Computed values

crystal & symmetry & case & method & remark & result & observed \\
\hline
CH₂NH₂(ads) → CH₂NH(ads) + H(ads) on the Ir(111) surface & - & - & optB88-vdW//rev-vdW-DF2 & the same calculation in rev-vdW-DF2 missed its lab check & energy barrier for the surface reaction from the adsorbed initial state 1.29 eV & - \\
α-cristobalite SiO2(101) with 4.9 single silanols per nm² & - & reaction Mg-O-H* + HfCl4 → Mg-O-HfCl3* + HCl (next cycle's ligand exchange; following O-H* + MgCp2 → O-Mg(C5H5)* + CpH and then O-Mg(C5H5)* + H2O → O-Mg(OH)* + CpH; the grafted Mg is bonded to two O and one OH of the surface), 1.63 nm² cell & rev-vdW-DF2//r2SCAN+rVV10 & not checked against measurements; other bonds change too; the reference surface relaxed to a lower form & adsorption energy of the reactant before it reacts (negative values mean binding) -1.83 eV; E_rxn (separated products vs. separated reactants) -0.05 eV; E(adsorbed products) − E(separated reactants), before desorption -0.51 eV; desorption energy of the gas-phase product 0.46 eV & - \\
an O vacancy with added NH near the interface of amorphous HfO2 on amorphous In2O3 & - & 2.0 Å into the amorphous HfO2 from interface 1 & HISS & one site in one model; a lower structure may be missing; not checked against measurements & NH binding energy Eb (vs. free radical, EF at the a-In₂O₃ CBM, positive = bound) 3.69 eV & - \\
hydrogen-passivated Si₀.₅Ge₀.₅(100)-2×1 surface (one H on each dimer atom) & - & surface Si atom (bonded to H, Si and Ge, and to C of the adsorbate; level with the adsorbate-free surface's top heavy atom) beside reacted ZnEt2 (split into C2H5Zn (on Ge) and C2H5 (on Si)), surface coverage 0.82 nm⁻² & r2SCAN ΔSCF on r2SCAN+rVV10 geometries & its lab check passed, but had no case like this; one random arrangement of the alloy; other products may be lower & Si 2p3/2 core-level binding energy (CLBE, from the surface's pre-adsorption vacuum level, aligned to one measured peak) 104.30 eV; ΔEB(Si 2p3/2) relative to the substrate line 0.34 eV; initial-state contribution to the substrate-referenced silicon 2p3/2 binding-energy shift -0.13 eV; ΔBE_final(Si 2p3/2) vs. substrate peak 0.47 eV & - \\
conversion of surface-bound cyclo[CCHCHCHCHCH] to cyclo[CCCHCHCHCH] by O adatoms, with OH* as co-product, on Mo(110) & - & - & harmonic transition-state theory on rev-vdW-DF2 & this method missed its lab check on barriers & log10 of the forward reaction rate per site in s⁻¹ at unit coverages and 200 °C -2.4; log10 of the forward reaction rate per site in s⁻¹ at unit coverages and 300 °C 0.4; log10 of the forward reaction rate per site in s⁻¹ at unit coverages and 400 °C 2.4; log10 of the reverse rate constant in s⁻¹ at 300 °C, per site at unit coverages 6.6 & - \\
Al3Sc & Pm-3m & Mo on Sc's site at the antiphase boundary on (111), with a shift of 1/2[1-10] & RPBE on rescaled r2SCAN geometries (VASP) & not checked against measurements; the reference site may not be converged & segregation energy at the site closest to the fault plane (negative = bound) -0.720 eV & - \\
a free-standing (001) film of 6 cation layers cut from polar orthorhombic (Pca21) HfO2 & - & polar axis c, 1×2 cell, with 3 × (OH⁻ added on the positive face and H⁺ added on the negative face) per 52 Å² cell & r2SCAN+rVV10 & not checked against measurements & interlayer relaxation between cation layers 1 and 2 relative to the bulk (numbered from the positive polar surface) 0.2 %; interlayer relaxation between cation layers 2 and 3 relative to the bulk (numbered from the positive polar surface) 0.5 %; interlayer relaxation between cation layers 3 and 4 relative to the bulk (numbered from the positive polar surface) 0.3 %; interlayer relaxation between cation layers 4 and 5 relative to the bulk (numbered from the positive polar surface) 0.7 %; interlayer relaxation between cation layers 5 and 6 relative to the bulk (numbered from the positive polar surface) 0.1 % & - \\
reaction Ru(C6H6)(chd)* → Ru(C6H6)* + chd* on Ru(0001) precovered with 7.5 NH per nm² & - & 1.59 nm² cell, chd: 1,3-cyclohexadiene & RPBE//rev-vdW-DF2 & the clean surface's value is doubtful; DFT didn't follow the whole path; it binds differently on the clean surface & transition-state energy relative to that on the clean surface, both referenced to the gas phase 1.21 eV & - \\
the gas-phase dissociative ionization e⁻ + IrCp(thf) → Ir(thf)⁺ (rearranged) + Cp + 2 e⁻ & - & thf: tetrahydrofuran & ωB97M-V//ωB97X-D3(BJ) & not checked against measurements; a ground state's spin is unsure & Eth (thermochemical, 0 K) 8.86 eV & - \\
Co substituting for Si at the coincidence interface of B20 CoSi(001) with Ti(0001) & - & one antisite atom per 1.15 nm², matched at 6:15 surface cells, rotated by 0°, Ti strained by 3.4% and -0.5% & r²SCAN & this method missed its lab check; an idealized interface, with no sites tried inside the Ti; the partner has distorted; a lower structure may exist; the host has moments that may be an artifact; the interface was relaxed in a higher electronic state; the conductor would break within itself first & Rice–Wang change in the work of separation per antisite atom on the CoSi fracture surface (negative if embrittling) 0.43 eV; change in the work of separation per unit area, antisite atom on the CoSi fracture surface 0.06 J/m² & - \\
amorphous InGaZnO4 of low density (4.75 g/cm³) & - & H atom (neighbours In at 2.28 Å (which has 5 O); nearest O at 1.90 and 2.48 Å) with the most spin in its sphere at an O vacancy holding two H (charge +1; as two H on metals; the missing O was bonded to 2 In and 1 Ga; nearest metals Ga at 1.7 Å, In at 2.0 Å, In at 2.4 Å, Ga at 3.3 Å and Zn at 3.9 Å) & r²SCAN & a learned potential made the glass; the structure isn't a minimum in HSE06; this form is never the stable one in HSE06 & integrated s spin density within the atom's PAW sphere 0.282 electrons & - \\
Pt & Fm3̄m & cleavage along a (111) plane doped with Ru at Pt sites, Γ_Ru = 3.72 nm⁻² (1 per 4 primitive 2D cells), cell charge q = 0, cleaved between atomic planes spaced by 2.27 Å & r²SCAN & not checked against measurements; a lower, probably false magnetic state was set aside & relaxed W_sep (total for the two surfaces) 3.71 J/m² & - \\
gaseous TiCl3 & - & - & ωB97M-V//PBE0-D3(BJ) & - & ground-state spin multiplicity 2 & - \\
diamond cubic Si & - & substitutional S dopant, charge +1, spin 1/2, about C3v symmetry, nucleus: Si with 4 Si at 2.35 to 2.37 Å, 3.76 Å from the atom with the most spin, mean of 6 alike & r2SCAN on HSE06 geometries & - & local spin population from Voronoi analysis 0.009 electrons & - \\
sublimation Cu2(C12H30N5Si2)2(s) → Cu2(C12H30N5Si2)2(g) (C12H30N5Si2 has SMILES CN(C)C(=N[Si](C)(C)C)N=C([N-][Si](C)(C)C)N(C)C) & - & C2/c phase, molecular solid, 2 formula units in each primitive cell & r2SCAN-D4//rev-vdW-DF2 & the same calculation in rev-vdW-DF2 missed its lab check on differences between like compounds & sublimation energy excluding zero-point and thermal contributions 161.2 kJ mol⁻¹; enthalpy of sublimation at 298 K, estimated as the static sublimation energy minus 2RT 156.3 kJ mol⁻¹; D4 term of the sublimation energy excluding zero-point and thermal effects 117.3 kJ mol⁻¹ & - \\
electron-induced dipolar dissociation of gaseous SbI₃ into I⁻ and SbI₂⁺ & - & - & B2GP-PLYP-D3(BJ)//ωB97X-D3(BJ) & not checked against measurements & Eth (thermochemical, 0 K) 6.89 eV & - \\
single gas-phase pair of neutral C and Sr atoms & - & lowest electronic state found, relative to the separated-atom limit & scalar-relativistic LDA & not checked against measurements & interaction energy at a separation of 0.4 Å 948.8 eV; interaction energy at a separation of 0.45 Å 686.8 eV; interaction energy at a separation of 0.5 Å 509.6 eV; interaction energy at a separation of 0.6 Å 298.3 eV; interaction energy at a separation of 0.7 Å 181.7 eV; interaction energy at a separation of 0.8 Å 110.3 eV & - \\
gas-phase dissociation Mo(NtBu)Cl2 → MoCl2 + NtBu & - & - & B2GP-PLYP-D3(BJ)//ωB97X-D3(BJ) & not checked against measurements & bond dissociation energy (BDE) at 0 K 5.29 eV & - \\
amorphous In-Ga-Zn-O (In:Ga:Zn = 3:1:1) & - & O atom (bonded to 3 In and 1 Zn; 3.29 Å from the defect) at interstitial H (charge -1; as H on metal; nearest metals In at 1.7 Å, In at 2.1 Å, In at 3.1 Å, In at 3.5 Å and Ga at 4.0 Å) & LAK on r2SCAN geometries & such values missed their lab check; a learned potential made the glass; usually not the lowest form at this charge; includes a lasting rearrangement of the glass & nuclear quadrupole coupling constant C_Q of ¹⁷O -1.29 MHz & - \\
HfO₂ in the monoclinic P21/c phase, V substituting on 6.25% of cation sites and N on 3.12% of anion sites & - & zero pressure, one Hf₃₀V₂O₆₂N₂ SQS & r2SCAN+rVV10 & - & mean net Bader charge of V 2.16 e; mean net Bader charge of Hf 2.72 e; mean net Bader charge of O -1.35 e; mean net Bader charge of N -1.13 e & - \\
Si₂H₆* decomposition to 2 SiH₃* over silicon-terminated TiSi(210) (axis convention b < c < a) & - & - & r2SCAN+rVV10//rev-vdW-DF2 & the same calculation in rev-vdW-DF2 missed its lab check & apparent activation energy relative to the gas-phase reactant -1.40 eV & - \\
TaN(100) (cubic, clean, distorted) & - & F atom (bonded to Ta of the surface; F-surface Ta 1.88 Å) of reacted hexafluorobutadiene (split into C4F2 (on N and Ta) and 4 × F (on Ta)), surface coverage 0.65 nm⁻² & r2SCAN ΔSCF on r2SCAN+rVV10 geometries & its lab check passed, but had no case like this; the thin slab distorts; the surface is metastable, as it has a lower form; the slab is probably too thin, so it may be 0.4 eV off; other products may be lower & F 1s core-level binding energy relative to EF (calibrated against one experimental peak) 684.65 eV & - \\
CoSi2 & Fm-3m & (221) surface, outer planes as cut: Si2/Co/Si2/Co at depths of 0.0/0.4/0.9/1.3 Å & r2SCAN+rVV10//rev-vdW-DF2 & not checked against measurements & work function Φ 5.23 eV & CoSi2 (Fm-3m): work function 4.77 eV (photoemission in ultrahigh vacuum) \\
the gas-phase dissociation OsOF → OsO + F & - & - & ωB97M-V//ωB97X-D3(BJ) & not checked against measurements; a ground state's spin is unsure; spin-contaminated; lacks the spin-orbit correction & bond dissociation energy (BDE) at 0 K 5.76 eV & - \\
single gas-phase pair of neutral V and Co atoms & - & lowest-energy state found, zero impact parameter, as a function of c.m. collision energy & scalar-relativistic MP2 & not checked against measurements; far from CCSD(T), as second order isn't enough & r_min at 10 eV 1.194 Å; r_min at 30 eV 1.074 Å & - \\
amorphous ternary oxide containing indium and zinc in a mole ratio of 1 to 2 & - & In atom (bonded to 5 O; 2.98 Å from the defect) at interstitial H (charge -1; as a hydroxyl; nearest metals Zn at 2.5 Å, Zn at 2.5 Å, Zn at 2.6 Å, Zn at 2.6 Å and In at 2.7 Å) & LAK on r2SCAN geometries & such values missed their lab check, which had only other elements; a learned potential made the glass; it may ionize in a larger cell; metals trap two of the electrons, and in HSE06 such forms are almost never as stable as charge +1; the sign means little, as η is near 1 & ¹¹⁵In nuclear quadrupole coupling constant (C_Q) -189 MHz & - \\
Ta(NMe2)5 adsorbed on bare β-Ga2O3(010) & - & coverage 0.73 per nm², reacted: split into TaC8H24N4 (on Ga and O) and C2H6N (on Ga), 1 Ta-N bond opened & HSE06-D3//r2SCAN+rVV10 & not checked against measurements; the surface is metastable, as it has a lower form; other products may be lower & reactive adsorption energy E_ads vs. gas-phase adsorbate (more negative = stronger binding) -5.58 eV & - \\
gaseous Fe(NO)2 & - & name: dinitrosyliron & ωB97M-V//ωB97X-D3(BJ) & spin-contaminated; a species has a lower electronic state than the one used; the ion may have a lower form & ΔE_relax (anion, neutral geometry → anion geometry) 0.73 eV & - \\
[Au(SO₄)(H₂O)₃]⁺(aq) & - & square planar, singlet, ligand bound by 1 sulfuryl O; ligand, in any protonation state: sulfate & B3LYP-D4/C-PCM with 12 explicit outer waters & - & mean bond length from Au to the ligand's sulfuryl O 2.000 Å; average Au–Ow bond distance 2.005 Å; hydrogen-bond number NHB (donor: solute, acceptor: outer waters) 5; number of H-bonds accepted by the solute from the outer waters 1 & - \\
substitutional Cl at the O site in a-InGaZnO with In:Ga:Zn = 10:1:1 & - & average over sites, Fermi energy at the conduction band bottom, with respect to ½Cl₂ and ½O₂ & DD-PBE0 & a learned potential made the glass; not checked against measurements; some sites trap no further electrons & E_form, charge state +1 1.68 eV & - \\
amorphous In-Ga-Zn-O (In:Ga:Zn = 1:4:1) & - & O atom (bonded to 2 In and 2 Ga at 1.95 to 2.29 Å), defect-free quenched configuration #2 & LAK on r2SCAN geometries & such values missed their lab check; a learned potential made the glass & nuclear quadrupole coupling constant C_Q of ¹⁷O -2.55 MHz & - \\
HexSH adsorbed on diamond(100)-(2×1), with one H on each dimer atom & - & undissociated, 0.99 molecules/nm² & r2SCAN+rVV10 & not checked against measurements & energy of adsorption, negative when adsorption is favorable -0.61 eV & - \\